Computed values

formula; space group; system; theory; remark; computed VBM–CBM gap [eV]; experiment
GaAuCu2Se4; I-42m; -2% biaxial strain parallel to (100); PBEsol+DMFT; -; 0.00; -
Pt2B; P63/mmc; -; DFT-LDA; -; 0.00; -
SnCd3Pb2S6; P3m1; using the Pb2Cd3SnSe6 cell parameters; HSE06 hybrid DFT; doubtful: a control may not isolate what it is meant to, or may not be quite as described; 1.34; -
Zn2Sb2O7; C2/m; ε = +2.4% along [001], all other strain components zero; HSE06 hybrid DFT; -; 3.41; -
CeSF; P4/nmm; +1.5% biaxial strain parallel to (001); OFR2; -; 0.00; unstrained CeSF (P4/nmm): optical gap = 2.08 eV (at an unstated temperature, by optical spectroscopy)
PdNiBa2O6; R3; -; GGA-PBEsol; -; 0.56; -
SnGeSSe3; P3m1; +0.8% biaxial strain parallel to (0001); SCAN; -; 0.15; -
CrTiP; P-62m; +2.4% biaxial strain parallel to (0001); PBEsol+DMFT; -; 0.00; -
β-Mg2SiO4; -; -; HSE06 hybrid DFT; -; 6.64; Mg2SiO4 (forsterite, Pnma): band gap = 8.7 eV (300 K, normal-incidence specular reflectance)
Bi3Se4; R-3m; at 2 GPa; HSE06+D3(BJ); -; 0.00; -
Co2TiGe; P4/mmm; -; PBEsol+DMFT; -; 0.00; -
MoTi2Ge6; C222; -1% biaxial strain parallel to (001); TASK; -; 0.00; -